First-principles data

Calculations on Zr₂SnSiO₈ [I4̄m2, no. 119] (+2% biaxial strain parallel to (001), zero out-of-plane strain) with DFT-PBE yield a nearest-neighbor distance averaged over all atoms of 1.875 angstrom, a min. Sn–1NN distance of 1.953 angstrom and a maximum distance from Sn to its first-shell neighbors of 1.953 angstrom.

With DFT-PBEsol, we obtain for Ti4C3 [R3m] (+2% uniaxial strain along [0001]) a density of states within about 0.2 eV of the Fermi energy of 0.393 states/eV per atom, a strain energy of 3.634 meV per atom and a longitudinal stress in uniaxial tension (+) or compression (−) of 5.243 GPa.

With PET-OMAD-S (machine-learned potential), we obtain for Pt₄Zn₃Ge₃ [P2/m, no. 10] a lowest q = 0 optical phonon frequency ν_opt (minus sign if imaginary) of 63.63 cm^-1.

With non-SCC DFTB (tight binding), we obtain for SiO2 [P6422] (-0.8% biaxial strain in the (0001) plane) a volume of 12.9 Å³ per atom. When unstrained SiO2 (P6222) is measured, the volume is 13.23 Å³/atom (diffraction).

With rev-vdW-DF2, we obtain for Sn₂TeSe [Pmc2₁, no. 26] a volume of 31.5 Å³ per atom.

Calculations on CoAuCuIn [F4̄3m, no. 216] (-3.6% biaxial strain parallel to (110), zero out-of-plane strain) with DFT (LDA) (remark: doubtful) yield a largest local spin magnetic moment μ_spin of 0.007 Bohr magnetons and a direction-averaged in-plane stress σ_ip (positive for tension) of -18.40 GPa.

Calculations on TiO2-II [Pbcn] (-1.5% biaxial strain in the (010) plane) with vdW-DF-cx yield a calculated minimum vertical band gap of 2.727 eV. When unstrained TiO2 (anatase, I41/amd) is measured, the smallest direct gap is 3.5 eV.

Calculations on Ca₃Mg₂ [P4/mbm, no. 127] with DFT-PBE yield an E_form of -0.03 eV per atom.

With DFT-PBE, we obtain for In₂AlP₃ [P3m1, no. 156] a calculated bandgap energy of 1.23 eV.

With BLYP, we obtain for CoAl₅ [R3̄c, no. 167] a density of states within about 0.4 eV of the Fermi energy of 0.561 states/eV per atom.

Calculations on Cd₇ZnS₄Te₄ [R3m, no. 160] (uniaxial strain ε = +3% along [0001]) with DFT-PBEsol yield a unit-cell parameter a of 4.267 angstrom, a c-axis lattice parameter of 87.81 angstrom, a ρ of 5.365 g/cm^3, a nearest-neighbor distance averaged over all atoms of 2.605 angstrom, a min. Zn–1NN distance of 2.334 angstrom and a maximum distance from Zn to its first-shell neighbors of 2.538 angstrom.

Calculations on WGeO₄ [Pnna, no. 52] with DFT-PBE yield a volume of 13.7 Å³ per atom.